Simulation summary

With r²SCAN+rVV10, we obtain for Hg3ReO6 [P-1] a bulk modulus of 25 GPa.
Calculations on Na3Li2Co3N3 [P-62m] with r2SCAN yield a bulk modulus of 63 GPa.
Calculations on BaP2N4 [I-4m2] with r2SCAN yield a bulk modulus of 93 GPa.
Calculations on Li2BeO2 [P2_1/c] with r2SCAN yield a bulk modulus of 84 GPa.
Calculations on Ni3Be [P4/mmm] with r2SCAN yield a bulk modulus of 208 GPa.
With r2SCAN, we obtain for neodymium orthoantimonate [P2_1/c] a bulk modulus of 157 GPa.
Calculations on B19 MoPt with r2SCAN yield a bulk modulus of 297 GPa.
With r2SCAN, we obtain for Ru2TiSb [I4/mmm] a bulk modulus of 225 GPa.
With r2SCAN, we obtain for ThRhSn [P-62m] a bulk modulus of 129 GPa.
With r2SCAN, we obtain for MnP-type nickel germanide a bulk modulus of 149 GPa.
Calculations on V2CrBC2 [Cmcm] with PBE yield a bulk modulus of 297 GPa.
Calculations on AlB2-type tantalum diboride [P6/mmm] with PBE yield a bulk modulus of 305 GPa. In the lab, TaB2 (P6/mmm) shows a bulk modulus of 336.3 GPa (AlB2-type hexagonal, powder, equation of state from high-pressure X-ray diffraction).
Calculations on Gd2Bi [I4/mmm] with r2SCAN yield a bulk modulus of 56 GPa.
With r2SCAN, we obtain for Mg2IrCu [Fm-3m] a bulk modulus of 115 GPa.
With r²SCAN+U, we obtain for Be2NiFeO4 [P-3m1] a bulk modulus of 187 GPa.
Calculations on W2CoB2 [Immm] with r2SCAN yield a bulk modulus of 359 GPa.
Calculations on α-Zr2N2S with r²SCAN+rVV10 yield a bulk modulus of 172 GPa.
With r²SCAN+rVV10, we obtain for rock-salt thallium chloride [Fm-3m] a bulk modulus of 25 GPa. As measured, TlCl (CsCl type, Pm-3m) has a bulk modulus of 24.04 GPa (single crystal, 300 K, adiabatic, ultrasonic pulse).
Calculations on PbSbO2I [Cmcm] with r²SCAN+rVV10 yield a bulk modulus of 51 GPa.
Calculations on Pa3P4 [I-43d] with r2SCAN yield a bulk modulus of 134 GPa.
With r²SCAN+rVV10, we obtain for CdPbPo2 [P2_12_12_1] a bulk modulus of 27 GPa.
Calculations on CmB3C3 [Pm-3n] with r2SCAN yield a bulk modulus of 261 GPa.
Calculations on CaSnO2(OH)2 [Fdd2] with r²SCAN+rVV10 yield a bulk modulus of 129 GPa.
Calculations on La2FeReN5 [P4/mmm] with r2SCAN yield a bulk modulus of 224 GPa.
Calculations on NiZn2 [P4/mmm] with r2SCAN yield a bulk modulus of 114 GPa.
Calculations on YZn2 [P6/mmm] with r2SCAN yield a bulk modulus of 75 GPa.
With r2SCAN, we obtain for FeSeS [P2_13] a bulk modulus of 138 GPa.
Calculations on diruthenium phosphide [Pnma] with PBE yield a bulk modulus of 240 GPa.
With r²SCAN+rVV10, we obtain for Rb3PdF5 [P4/mbm] a bulk modulus of 31 GPa.
Calculations on Ac2FeAlO6 [Fm-3m] with r²SCAN+U yield a bulk modulus of 193 GPa.
Calculations on PdAu2Bi3 [R-3m] with r2SCAN yield a bulk modulus of 83 GPa.
With r²SCAN+rVV10, we obtain for Rb3VO3Se [R3c] a bulk modulus of 27 GPa.